DFT results

Cu₃FeNi₂Pd₂ (space group #99) | DFT (PBEsol) | cell volume per atom 12.0 Å^3/atom
FI₂La (space group #160) | SevenNet-0+D3(BJ) (machine-learned potential) | Hill-averaged shear modulus GH 9.24 GPa | polycrystalline Young's modulus (Hill) 24.07 GPa | elastic modulus C11 54.74 GPa | elastic modulus C12 28.16 GPa | elastic modulus C13 6.47 GPa | elastic modulus C33 21.32 GPa
GeHf₃O₈ (space group #121) | DFT (PBEsol) | cell volume per atom 10.7 Å^3/atom
chalcopyrite CuGaS2 (space group I-42d), +0.75% uniaxial strain along [100] | HSE06 hybrid DFT | theoretical Eg 2.19 eV [lab value: unstrained CuGaS2 (chalcopyrite, I-42d): band gap = 2.4 eV]
La2NTeF (space group C2/m) | SG4 (remark: doubtful: it includes the strain energy of another functional's geometry) | formation enthalpy -2.26 eV atom⁻¹
A15 tungsten, +2% uniaxial strain along [111], other dimensions held | r2SCAN meta-GGA | E_strained − E_unstrained 8.871 meV atom⁻¹ | longitudinal stress in uniaxial tension (+) or compression (−) 8.540 GPa
LaMnSbO6 (space group P312), -1% biaxial strain in the (0001) plane | HSE06+BSE (remark: doubtful) | lowest direct exciton binding energy 1.809 eV
CrHf₃N₈Sc₃ (space group #166) | BLYP | magnetic moment 0.16 μB per atom